{"compound": "In1 Ir1 Mg1 Zr1", "space_group": "F-43m", "method": "optB86b-vdW", "cell volume per atom [Å³ per atom]": 17.9}
{"compound": "TiWS3Se", "space_group": "R3m", "method": "GFN1-xTB (tight binding)", "remark": "doubtful: it relaxed to a cell whose proportions differ from the given one's by over 8%", "lowest optical-branch frequency at the BZ center (negative for an imaginary mode) [cm^-1]": 19.97}
{"compound": "Hf2CrZn", "space_group": "P4/mmm", "system": "on the lattice of Ti2CrZn", "method": "PBEsol+DMFT", "maximum PM-phase persistent d-shell moment [μ_B]": 0.417, "largest unscreened (instantaneous) d-shell local moment [μ_B]": 1.901, "quasiparticle mass renormalization": 1.225}
{"compound": "C1 Ge1 Si6", "space_group": "Amm2", "system": "[001] axis strained uniaxially by +1.5%", "method": "PET-MAD-S 1.6 (machine-learned potential)", "elastic strain energy [meV atom⁻¹]": 1.632, "uniaxial normal stress (compression negative) [GPa]": 1.979}
{"compound": "RbLi2AsCl6", "space_group": "R-3", "method": "SevenNet-l3i5 (machine-learned potential)", "cell volume per atom [Å³ per atom]": 28.5}
{"compound": "Ag3 Ir4 W1", "space_group": "I4/mmm", "method": "PET-OMat-S (machine-learned potential)", "lowest optical-branch frequency at the BZ center (negative for an imaginary mode) [cm^-1]": 80.55}
{"compound": "Cu2 O4 Y1", "space_group": "I41/a", "system": "under biaxial strain of -1.5% in the (001) plane", "method": "r2SCAN", "cell volume per atom [Å³ per atom]": 10.6}
{"compound": "In1 Ni3 Pd3 Sn1", "space_group": "Pm", "system": "under biaxial strain of -1% in the (010) plane", "method": "PBEsol", "cell volume per atom [Å³ per atom]": 14.0}
{"compound": "Ag1 Au1 Ba4 O6", "space_group": "Cmcm", "system": "under 20 GPa", "method": "r2SCAN", "hole effective mass (harmonic mean over directions) [m_e]": 0.608}
{"compound": "MgMnRu2", "space_group": "R-3m", "method": "AM05", "electronic density of states near the Fermi level (within about 0.4 eV) [states/eV per atom]": 1.113, "largest single-site spin moment (m_max) [μ_B]": 2.368}
{"compound": "Co1 Pd4 Zn1", "space_group": "P4/mmm", "system": "under 6 GPa", "method": "PBEsol", "cell parameter a [Å]": 2.728, "unit cell dimension c [Å]": 10.69, "density ρ [g/cm3]": 11.48, "mean NN distance [Å]": 2.564, "smallest first-neighbour distance of cobalt [Å]": 2.551, "maximum first-shell Co–neighbour separation r_max [Å]": 2.728}
{"compound": "ordered CsSn0.5Ge0.5I3", "space_group": "R3m", "system": "[11-20] axis strained uniaxially by -1%", "method": "rev-vdW-DF2", "calculated Eg^dir [eV]": 0.286, "measured": "CsSn0.5Ge0.5I3 (alloy, R3m): band gap = 1.5 eV (film, optical absorption)"}
{"compound": "cadmium(II) oxide", "space_group": "P3221", "system": "cell parameters taken from HgO", "method": "LDA", "electronic density of states near the Fermi level (within about 0.4 eV) [states/eV per atom]": 0.220}
{"compound": "C2 In1 V5", "space_group": "Immm", "method": "PBEsol", "ΔHf [eV per atom]": -0.32}
{"compound": "coloradoite (mercuric telluride)", "method": "HSE06", "remark": "doubtful: it includes the strain energy of another functional's geometry", "ΔHf [eV per atom]": -0.27, "measured": "formation enthalpy = -0.165 eV/atom (298 K)"}
{"compound": "Au1 Cu1", "space_group": "Pm-3m", "method": "SG4", "calculated VBM–CBM gap [eV]": 0.00}
{"compound": "La6 S2 Sn3", "space_group": "I4/mmm", "method": "r2SCAN", "electronic density of states near the Fermi level (within about 0.4 eV) [states/eV per atom]": 0.593}
{"compound": "C16H11BrO", "space_group": "P21/c", "system": "under 1.5 GPa", "method": "r²SCAN+rVV10", "remark": "doubtful", "electron effective mass [m_e]": 6.03}
{"compound": "Cr2CdC", "space_group": "Cm", "system": "spins parallel", "method": "LDA", "remark": "doubtful", "magnetic moment per atom [μ_B/atom]": 0.00}
{"compound": "Ge2 Li1 P3", "space_group": "Imm2", "method": "PBEsol", "Voigt–Reuss–Hill shear modulus [GPa]": 29.28, "Hill Young's modulus EH [GPa]": 75.03, "ν_VRH": 0.281, "speed of sound (longitudinal, polycrystalline) [km/s]": 5.347, "vt (polycrystal) [km/s]": 2.950, "Debye temperature ΘD from the average sound velocity [K]": 359.6}
{"compound": "Bi2 N2 O2 Si1", "space_group": "P-3m1", "method": "PBEsol", "remark": "doubtful", "mean high-frequency relative permittivity": 8.563, "orientationally averaged refractive index in the long-wavelength limit": 2.926}
{"compound": "O4 Si3", "space_group": "Pbam", "method": "MS-PBEl", "ΔHf [eV per atom]": -1.79}
{"compound": "Ag2 Ga1 Sb1 Te4", "space_group": "Aem2", "method": "PBEsol", "ΔHf [eV per atom]": -0.02}
{"compound": "Cu2ZnSnS4", "space_group": "Pmn21", "system": "-1.2% biaxial strain in the (010) plane", "method": "SevenNet-l3i5 (machine-learned potential)", "cell volume per atom [Å³ per atom]": 20.1, "measured": "unstrained Cu2ZnSnS4 (I-4): volume = 20.02 Å³/atom (293 K, diffraction)"}
{"compound": "carbon ditelluride", "space_group": "Pbcn", "system": "under 1 GPa", "method": "rVV10", "remark": "doubtful: the gap is so narrow that the bands may be inverted", "electron effective mass [m_e]": 0.48}
{"compound": "ordered Al0.5Ga0.5Sb0.75As0.25", "space_group": "P3m1", "method": "CAM-B3LYP", "threshold energy for strong absorption (10 per micrometer) [eV]": 4.542, "reflectivity at 589 nm [%]": 22.52, "n at 589 nm": 2.806, "589 nm extinction coefficient": 0.000, "n at 193 nm": 3.748, "193 nm extinction coefficient": 3.030}
{"compound": "ScB3N4", "space_group": "Amm2", "method": "r2SCAN", "ΔHf [eV per atom]": -0.89}
{"compound": "InAlPSb", "space_group": "P21/m", "method": "PBEsol", "calculated VBM–CBM gap [eV]": 0.00}
{"compound": "Cl4 In1 O1 W1", "space_group": "C2/m", "method": "r²SCAN+rVV10", "remark": "doubtful: the average over energy may be far from the value at the Fermi level itself, and can even change the other way", "electronic density of states near the Fermi level (within about 0.2 eV) [states/eV per atom]": 0.790}
{"compound": "Co1 Ir2 Mn13", "space_group": "P4/mmm", "method": "PBEsol", "remark": "doubtful", "magnetic moment per atom [μ_B/atom]": 0.16}
{"compound": "Al4 In1 N7 Sc2", "space_group": "R3m", "method": "r2SCAN", "hole effective mass (harmonic mean over directions) [m_e]": 0.760}
{"compound": "Ge3Si2C", "space_group": "P3m1", "method": "GFN1-xTB (tight binding)", "lowest optical-branch frequency at the BZ center (negative for an imaginary mode) [cm^-1]": 51.32}